DFT results

According to DFT-PBEsol, Zn3Se2Te in Imm2 has a calculated smallest direct gap of 0.995 eV. According to hybrid DFT (HSE06), Cs2PdH4 in P42/mnm (uniaxial strain ε = +3.6% along [001]) has a calculated smallest direct gap of 4.132 eV. At the DFT (r2SCAN) level, InAl2NAs2 in I-4m2 (under biaxial strain of +3% in the (001) plane, other dimensions fixed) (remark: doubtful: the gap is so narrow that the bands may be crossed or inverted) shows a calculated smallest direct gap of 0.108 eV. At the MN12-SX level, GaAl2N3 in Immm (-1.6% uniaxial strain along [010]) shows a calculated smallest direct gap of 4.590 eV. In experiments on GaAl2N3 (alloy, P63mc), the band gap is 4.87 eV (film, optical transmittance and reflectance). At the DFT (r2SCAN) level, cinnabar-type cadmium telluride shows a calculated smallest direct gap of 0.701 eV. When CdTe (F-43m) is measured, the band gap is 1.4 eV (p-type electrode). According to DFT (r2SCAN), Hf3PtS3Se5 in P3m1 (under biaxial strain of +2% in the (0001) plane, other dimensions fixed) has a calculated smallest direct gap of 1.210 eV. According to DD-RSH-CAM, Be2Mg2Se3Te in R3m has a calculated smallest direct gap of 2.651 eV. At the DFT (LDA) level, Cs2Cd2SSe2 in C2/m shows a calculated smallest direct gap of 1.231 eV.